compound; symmetry; case; observed; functional; work function Φ [eV]
CuAl2-type TiN2; -; (110) face; -; GGA-PBE; 4.86
Li1 Os1 Y2; Fm-3m; (111) face; -; r2SCAN+rVV10; 2.79
Ge1 La1 Pd1; P63/mmc; (10-12) face; -; r²SCAN; 3.78
H1 La1 Ni1 Sn1; Pnma; (101) face, spin-restricted; -; r2SCAN+rVV10; 4.02
rock-salt InSe; -; (111) face, alternate slab termination; InSe (R3m): work function 4.5 eV ((001) face, XPS secondary-electron cutoff); r²SCAN; 3.96
LaY3; Pm-3m; (110) surface; -; GGA-PBE; 3.05
Ac2 Ba1 Pd3; Cmcm; (010) face; -; r2SCAN+rVV10; 1.99
Y2PdAg; Fm-3m; (211) surface; -; r²SCAN; 3.18
Si2 Th1; I41/amd; (103) face; -; r2SCAN+rVV10; 4.02
Heusler ScCu2Al; -; (110) face; -; GGA-PBE; 3.82
Ga4 Mo2 Zr3; P63/mcm; (11-22) face; -; r²SCAN; 4.22
In1 Pa3; I4/mmm; (112) face; -; r2SCAN+rVV10; 3.82
Ir3 Si1; I4/mcm; (103) face; -; r²SCAN; 5.03
Be2 Pd1 Pt1; Fm-3m; (111) face; -; GGA-PBE; 4.74
Nb1 S2 Sn1; P-3m1; (0001) face; -; r²SCAN; 6.12
Ga3 Hf3 Nb2; P63/mcm; (10-12) face; -; r²SCAN; 4.25